DFT results

Calculations on stannite-type copper magnesium tin selenide with HSE06 yield a calculated energy gap of 0.95 eV.
Calculations on PbSnTe2 (space group P4/mmm) with HSE06 yield a calculated energy gap of 0.28 eV.
Calculations on Co2Dy6Sn (space group Immm) with r²SCAN+rVV10 (remark: 4f levels left out) yield a calculated energy gap of 0.00 eV.
In experiments on Al3C5Zr3 (P63/mmc), the band gap is 0 eV (metallic, no gap). Calculations on Al3C5Zr3 (space group P63/mmc) with LDA yield a calculated energy gap of 0.00 eV.
With HSE06, we obtain for BeO3Zn2 (space group Cmc21) a calculated energy gap of 3.98 eV.
Calculations on K2WO4 (space group Pnma) with r²SCAN+rVV10 yield a calculated energy gap of 5.16 eV.
With r2SCAN, we obtain for La16OsSi11 (space group P-4) (no spin) a calculated energy gap of 0.00 eV.
Calculations on TlPrTe2 (space group R-3m) with r²SCAN+rVV10 (remark: 4f levels left out) yield a calculated energy gap of 0.76 eV.
Calculations on As2O4Sr (space group C2/m) with r²SCAN+rVV10 yield a calculated energy gap of 3.89 eV.
Experiment gives CuGe2Hf (P4/nmm) a band gap of 0 eV (a metal, no gap). Calculations on CuGe2Hf (space group P4/nmm) with HSE06 yield a calculated energy gap of 0.00 eV.
With DD-r²SCANH with spin-orbit coupling, we obtain for K16TiSi7Se8S16 (space group Cm) a calculated energy gap of 4.14 eV.
With evGW0, we obtain for C3CoN3Sr3 (space group P63/m) a calculated energy gap of 2.24 eV.